First-principles data

r2SCAN+rVV10 run on (001) BiTl2SbTe4 surface in No. 10 finished: surface energy = 0.32 J/m²
r²SCAN run on Nb2AlC MAX phase in P63/mmc finished: shear modulus = 120 GPa, Young's modulus = 296 GPa [experiment: shear modulus 117 GPa, Young's modulus 286 GPa (polycrystal, ultrasonic speeds of sound)]
r²SCAN run on tetragonal MgBa2Si2O7 finished: density = 4.24 g/cm³, energy above competing phases = -18 meV/atom, cohesive energy = 6.14 eV/atom [experiment: MgBa2Si2O7 (phase not stated): density 4.26 g/cm³ (Eu-doped)]
r2SCAN+rVV10 run on Cd3Se2S in Cc finished: density = 5.36 g/cm³, energy above competing phases = 3 meV/atom, cohesive energy = 2.81 eV/atom